DFT (r2SCAN) run on Sc3NiGe2 (space group Pnma), (010)-oriented surface finished: r2SCAN molecular adsorption energy of H2O = -1.27 eV
DFT (r2SCAN) run on Fe3Pd8 (space group C2/m) finished: density ρ = 10.73 g/cm³, energy above the lowest-energy combination of other phases = 7 meV/atom, energy of cohesion = 4.41 eV atom⁻¹, DOS at the Fermi level = 0.49 per eV per atom
DFT (r2SCAN) run on Gd7InNb8O32 (space group C2) finished: ΔHf = -3.29 eV atom⁻¹
r2SCAN+rVV10 run on 1T-HfTe2 finished: shear modulus of elasticity = 21 GPa, modulus of elasticity = 50 GPa
DFT (r2SCAN) run on CsCl-type ScCu finished: atomic volume = 16.9 Å^3/atom; vs expt.: volume = 17.26 Å³/atom (diffraction)
DFT (r2SCAN) run on LiMgVO4 (space group Cmcm), (111)-oriented surface finished: surface formation energy = 0.89 J/m^2
DFT (r2SCAN) run on Ni2GeSi (space group P21/m) finished: magnetic moment = 0.00 μB per atom
DFT (r2SCAN) run on GaOF (space group Pnma) finished: shear modulus of elasticity = 39 GPa, modulus of elasticity = 106 GPa